First-principles data

We ran r2SCAN+U on Ti2MgO4 [#88] and found that its average frequency weighted by the Mg partial VDOS is 334 1/cm, its average frequency weighted by the Ti partial VDOS is 287 1/cm and its average frequency weighted by the O partial VDOS is 443 1/cm.
When PtGdSb [#216] is calculated with r2SCAN meta-GGA, the mean phonon frequency is 113 1/cm, the Debye temperature θD from the average phonon frequency is 216 K, the largest phonon band gap is 0 1/cm, the zero-point energy correction is 21.0 meV atom⁻¹ and the specific heat at constant volume at 298 K is 0.154 J g⁻¹ K⁻¹.
We ran r2SCAN+rVV10 on ordered Cd0.5Zn0.5SnSb2 [#82] and found that its mean phonon frequency is 121 1/cm, its Debye temperature θD from the average phonon frequency is 232 K, its largest phonon band gap is 0 1/cm, its zero-point energy correction is 22.5 meV atom⁻¹ and its specific heat at constant volume at 298 K is 0.214 J g⁻¹ K⁻¹.
When Na2CS3 [#15] is calculated with r2SCAN meta-GGA, the average frequency weighted by the Na partial VDOS is 137 1/cm, the average frequency weighted by the C partial VDOS is 683 1/cm and the average frequency weighted by the S partial VDOS is 231 1/cm.
When FeTaSi [#62] is calculated with r2SCAN meta-GGA, the average frequency weighted by the Ta partial VDOS is 133 1/cm, the average frequency weighted by the Fe partial VDOS is 221 1/cm and the average frequency weighted by the Si partial VDOS is 377 1/cm.
When CrDyO4 [#98] is calculated with r2SCAN+U, the average frequency weighted by the Dy partial VDOS is 132 1/cm, the average frequency weighted by the Cr partial VDOS is 404 1/cm and the average frequency weighted by the O partial VDOS is 424 1/cm.
When Ta7YO19 [#188] is calculated with r2SCAN meta-GGA, the average frequency weighted by the Y partial VDOS is 145 1/cm, the average frequency weighted by the Ta partial VDOS is 181 1/cm and the average frequency weighted by the O partial VDOS is 462 1/cm.
We ran r2SCAN meta-GGA on NbO2 [P21/c] and found that its mean phonon frequency is 371 1/cm, its Debye temperature θD from the average phonon frequency is 712 K, its largest phonon band gap is 0 1/cm, its zero-point energy correction is 69.0 meV atom⁻¹ and its specific heat at constant volume at 298 K is 0.453 J g⁻¹ K⁻¹. Measurements on NbO2 (I41/a) find a Debye temperature of 597 K (from elastic constants, from low-temperature ultrasonic elastic constants).
When NaGeO5As [#15] is calculated with r2SCAN meta-GGA, the average frequency weighted by the Na partial VDOS is 201 1/cm, the average frequency weighted by the Ge partial VDOS is 268 1/cm, the average frequency weighted by the As partial VDOS is 340 1/cm and the average frequency weighted by the O partial VDOS is 484 1/cm.
When ordered Mg0.25Hg0.75Se [#215] is calculated with r2SCAN+rVV10, the average frequency weighted by the Mg partial VDOS is 243 1/cm, the average frequency weighted by the Hg partial VDOS is 57 1/cm and the average frequency weighted by the Se partial VDOS is 143 1/cm.
We ran r2SCAN meta-GGA on double perovskite InCa2SbO6 and found that its average frequency weighted by the Ca partial VDOS is 215 1/cm, its average frequency weighted by the In partial VDOS is 181 1/cm, its average frequency weighted by the Sb partial VDOS is 245 1/cm and its average frequency weighted by the O partial VDOS is 419 1/cm.
We ran r2SCAN meta-GGA on BaFeN2 [C2/c] and found that its mean phonon frequency is 302 1/cm, its Debye temperature θD from the average phonon frequency is 580 K, its largest phonon band gap is 49 1/cm, its zero-point energy correction is 56.2 meV atom⁻¹ and its specific heat at constant volume at 298 K is 0.364 J g⁻¹ K⁻¹.